compound, space group, case, expt., method, remark, result
Ag2NiSn, P4/nmm, -, -, PBE, doubtful: it includes the strain energy of another functional's geometry, formation energy 0.07 eV per atom
K2PtH6, Fm-3m, "neutral hydrogen vacancy, simulation box of 36 atoms", -, AM05, -, M_tot per cell 1 μB; largest single-site spin moment (m_max) 0.361 μB
TiPtSi(110) surface, F-43m, 8.3-Å-thick slab, -, PBE, -, VBM depth below vacuum 4.18 eV
AlInO3, P63/mmc, "(10-10) surface, 5.6 Å film", -, PET-OMAD-S+D3(BJ) (machine-learned potential), -, γ_surf 1.31 J/m^2
IrInBi, F-43m, "silicon incorporated on the bismuth sublattice, 1 in every 8 substituted", -, vdW-DF-C09, doubtful: it includes the strain energy of another functional's geometry, energy of substitution -0.47 eV
ScHfZr2N, Cmc21, -, -, PBEsol, -, "E_mix (ref. ScZr3N and ScHf3N, both Cmcm) -7.806 meV per atom"
Ti2PtPdSi2, Pmn2_1, -, -, PBE, -, cell volume per atom 14.9 Å³/atom
SnSeS, Imma, -, -, PBE, -, "Hill-averaged shear modulus GH 21.76 GPa; E_VRH 53.84 GPa; E_mix (ref. SnS2 and SnSe2, both Fd-3m) 3.072 meV per atom; Poisson's ratio (Voigt–Reuss–Hill average) 0.237; aggregate compressional wave velocity VP 3.614 km s⁻¹; transverse sound velocity vt of the polycrystalline aggregate 2.121 km s⁻¹"
TiGeSi, C2/c, "(001) surface, 10.7 Å film", -, PBEsol, -, electron work function 3.94 eV
CuPt-ordered InGaP2, R3m, "(11-20) surface, 4.1 Å film", -, LDA, -, VBM depth below vacuum 5.74 eV
VTaTe4, P2/m, "free-standing 2D crystal, 1 ML", -, PBE, -, magnetization M 0.27 μ_B/atom
beta-SnF2, P212121, -, "a = 4.989, b = 5.139, c = 8.478 Å (diffraction, on the paper's own axes); SnF2 (monoclinic, C2/c): density = 4.85 g/cm³", PBEsol, -, lattice parameter a 5.039 angstrom; b lattice parameter 5.059 angstrom; lattice constant c 8.249 angstrom; calculated density 4.950 g/cm^3; average nearest-neighbor distance 2.107 angstrom; shortest nearest-neighbor distance 2.106 angstrom
Ga3AlP4, I-42m, -, -, revPBE+D3(BJ), doubtful: it includes the strain energy of another functional's geometry, formation energy -0.41 eV per atom
Zn2SO, P4/mmm, -, -, PBEsol, -, formation energy -0.74 eV per atom
Ta2MoReS4Te4, Pm, -, -, PBEsol, doubtful: it includes the strain energy of another functional's geometry, "E_mix (ref. Mo3ReS4Te4 and Ta3ReS4Te4, both Pm) -24.35 meV per atom"
LaCuOS(11-20) surface, P-6m2, 6.0-Å-thick slab, "bulk LaCuOS (ZrCuSiAs type, P4/nmm): band gap = 3.1 eV", HSE06, -, calculated lowest direct bandgap 3.459 eV
GeCrTe3, -, sheet, -, HSE06, -, largest single-site spin moment (m_max) 3.372 μB
RbBiTe2, P6_3/mmc, "neutral bismuth vacancy, 32-site supercell, all Δμ = 0 relative to the elemental phases", -, revPBE, doubtful: it includes the strain energy of another functional's geometry, ΔEf 3.42 eV
Ba3ZnP2S(110) surface, P4/mmm, 9.9-Å-thick slab, -, HSE06@PBE, -, calculated band gap 1.16 eV
W9Ge6Si10Sb2, Cm, middle pair, -, r2SCAN, -, electronic density of states near the Fermi level (within about 0.4 eV) 0.210 states/eV per atom; E(pair) − E(isolated defects) -0.120 eV
IrPtGe2(100) surface, Pmn2_1, 7.4-Å-thick slab, -, PBEsol+SOC, -, electron work function 4.72 eV
Te2As2S, C2/m, -, -, PBE, -, "lattice parameter a 14.79 angstrom; b lattice parameter 3.902 angstrom; lattice constant c 10.12 angstrom; calculated density 4.987 g/cm^3; average nearest-neighbor distance 2.623 angstrom; ∠(a, c) of the conventional cell 95.00 °"
Al2O3(11-20) surface, R-3, 7.3-Å-thick slab, -, LDA, -, VBM depth below vacuum 7.65 eV
BaSnF6(11-20) surface, R-3, 7.6-Å-thick slab, -, PBE, -, average nearest-neighbor distance 2.087 angstrom; geometric slab thickness excluding atomic radii 6.615 angstrom; shortest nearest-neighbor distance 1.971 angstrom